Task: estimate the PBE result for rhombohedral CdInAlO₄ in #160 (+2.25% shear, axes [11-20] and [0001]) (remark: doubtful).
Answer: directional harmonic mean hole mass ⟨1/mh*⟩⁻¹ 2.744 m₀

Q: What does r²SCAN give for AgInI2 in I4/mcm (+2% biaxial strain in the (110) plane, other dimensions held)?
A: The mean nearest-neighbour (NN) spacing is 3.088 Å, the smallest first-neighbour distance of indium is 3.668 Å and the d_max from In to its first coordination shell is 4.248 Å.

Task: estimate the RPBE result for Cs2HfZrBr6 in P-3m1.
Answer: formation enthalpy -1.60 eV/atom

Q: What does PBE give for rhombohedral ordered Ta₀.₆Nb₀.₄C in #166 ((0001) in-plane biaxial strain of +0.5%)?
A: The density of electronic states g(E) within roughly 0.2 eV on either side of the Fermi level is 0.351 states/eV per atom, the strain energy is 1.091 meV/atom and the average in-plane normal stress (+ tensile, − compressive) is 2.992 GPa.

Task: estimate the GFN1-xTB (tight binding) result for cubic ordered Si₀.₅Sn₀.₅ in #216.
Answer: Vickers hardness HV from an empirical formula 3.635 GPa, longitudinal wave speed cL in a polycrystal 4.647 km s⁻¹, transverse elastic wave velocity in the polycrystal 2.329 km s⁻¹ and Debye temperature derived from elastic moduli 257.8 K

Q: What does PBEsol give for KAgAlF5 in Pmmm (+1.12% shear strain between [001] and [100])?
A: The mean nearest-neighbour (NN) spacing is 2.035 Å, the smallest first-neighbour distance of potassium is 2.786 Å and the d_max from K to its first coordination shell is 2.982 Å.

Task: estimate the PBE result for monoclinic NiGa₂S₂Se₂ in #5 (remark: doubtful: it includes the strain energy of another functional's geometry).
Answer: formation enthalpy -0.49 eV/atom

Task: estimate the rev-vdW-DF2 result for trigonal SnSSe in #156 (in the unit cell of GeSSe).
Answer: second-order elastic constant C33 76.83 GPa and second-order elastic constant C44 15.06 GPa

Q: What does AM05 give for trigonal ordered Si₀.₅Ge₀.₅ in #156 (under 3 GPa pressure) (remark: without LO-TO splitting)?
A: The highest-frequency Γ mode without LO–TO splitting is 493 cm-1.
Measurements on Si0.5Ge0.5 (diamond-type random alloy, Fd-3m) find a highest zone-centre phonon of 490 cm⁻¹ (film, 300 K, Raman scattering).

Task: estimate the r²SCAN result for GaY2BN4 in Pm (remark: doubtful).
Answer: directional harmonic mean hole mass ⟨1/mh*⟩⁻¹ 0.704 m₀

Q: What does LDA give for rhombohedral SnGe₂N₄ in #160 (+2.4% (0001) biaxial strain, out-of-plane dimension fixed)?
A: The theoretical smallest valence-to-conduction band gap at the same k-point is 0.393 eV.

Task: estimate the LDA result for orthorhombic Al₃As₂Sb in #44.
Answer: bulk modulus K 67 GPa

Task: estimate the PBEsol result for tetragonal MgCr₂O₄ in #141 ((001) in-plane biaxial strain of +2%).
Answer: directional harmonic mean hole mass ⟨1/mh*⟩⁻¹ 2.124 m₀, maximum site-projected spin moment 2.695 Bohr magnetons, strain energy 4.453 meV/atom and average in-plane normal stress (+ tensile, − compressive) 3.505 GPa
Experiment gives unstrained MgCr2O4 (I41/amd) an ordered moment of 1.63 μB (for Cr, neutron powder diffraction).

Q: What does LAK give for tetragonal Hf₄TaN₅ in #139 (remark: doubtful: it includes the strain energy of another functional's geometry)?
A: The formation enthalpy is -1.61 eV/atom.

Task: estimate the PBEsol result for orthorhombic TaMn₃Zn₄ in #65 ((100) in-plane biaxial strain of -0.75%).
Answer: volume 13.4 Å3/atom

Task: estimate the PBEsol result for Ir2Co3Ni in C2/m (+2.4% uniaxial strain along [001]).
Answer: volume 11.9 Å3/atom

Q: What does MACE-MPA-0 (machine-learned potential) give for cubic ZnCr₂O₄ in #227 ((001) in-plane biaxial strain of +1.2%) (remark: not the ground state)?
A: The lowest q = 0 optical phonon frequency ν_opt (minus sign if imaginary) is 150.2 cm-1.

Q: What does PBE give for hexagonal CdIn in #187?
A: The density of states at the Fermi level is 0.484 states/eV per atom, the Fermi-surface average of vF is 12.27 10⁵ m/s and the E − E(Cmmm) is 14.12 meV/atom.

Task: estimate the MACE-MPA-0 (machine-learned potential) result for a sheet of WSeTe (uniaxial strain of +2% in the sheet plane, transverse to the shortest primitive vector).
Answer: strain energy 4.282 meV/atom and 2D uniaxial stress σ (positive in tension) 2.000 N/m

Q: What does GFN1-xTB (tight binding) give for tetragonal ordered InP₀.₅As₀.₅ in #115 (+2.25% (001) biaxial strain, out-of-plane dimension fixed)?
A: The strain energy is 10.49 meV/atom and the average in-plane normal stress (+ tensile, − compressive) is 2.595 GPa.

Q: What does PBE give for monoclinic NaCrO₂ in #12?
A: The net spin moment is 0.00 μB per atom.

Q: What does PBE give for cubic Ba₂ZrTiO₆ in #225 (under 5 GPa pressure)?
A: The cell parameter a is 8.155 Å, the density is 6.242 g/cm^3 and the mean nearest-neighbour (NN) spacing is 2.172 Å.

Task: estimate the LDA result for LaYSc2O6 in P-3m1 (+0.75% biaxial strain in the (0001) plane).
Answer: strain energy 1.114 meV/atom and average in-plane normal stress (+ tensile, − compressive) 1.838 GPa

Task: estimate the LDA result for monoclinic MoSn₂Se₆ in #12 (in the unit cell of MoSn₂S₆).
Answer: net spin moment 0.00 μB per atom

Task: estimate the LAK result for orthorhombic ordered Sn₀.₁₂₅Ge₀.₈₇₅ in #25 (remark: doubtful: it includes the strain energy of another functional's geometry).
Answer: formation enthalpy 0.09 eV/atom

Q: What does PBEsol give for a sheet of MgP2SnS6 (+1.6% biaxial strain in its plane)?
A: The electron effective mass m* is 0.69 m₀.

Q: What does LDA give for tetragonal BeSeO₄ in #82?
A: The volume is 12.4 Å3/atom.

Q: What does PET-OMat-S (machine-learned potential) give for tetragonal SnPbGe₂ in #115?
A: The lowest q = 0 optical phonon frequency ν_opt (minus sign if imaginary) is 35.57 cm-1.

Q: What does PBEsol give for rhombohedral AuAsSSe in #160 (under 3 GPa pressure) (remark: doubtful)?
A: The c lattice constant is 22.52 Å.

Q: What does MACE-MPA-0+D3(BJ) (machine-learned potential) give for monoclinic Li₂ZrO₃ ((001) in-plane biaxial strain of +1.5%)?
A: The volume is 10.3 Å3/atom.

Q: What does SCAN give for monoclinic TaVS₅ in #6?
A: The density of electronic states g(E) within roughly 0.2 eV on either side of the Fermi level is 0.405 states/eV per atom and the maximum site-projected spin moment is 1.145 Bohr magnetons.

Q: What does PBEsol give for monoclinic Ni₃Sn₂In₂ in #12?
A: The formation enthalpy is -0.24 eV/atom.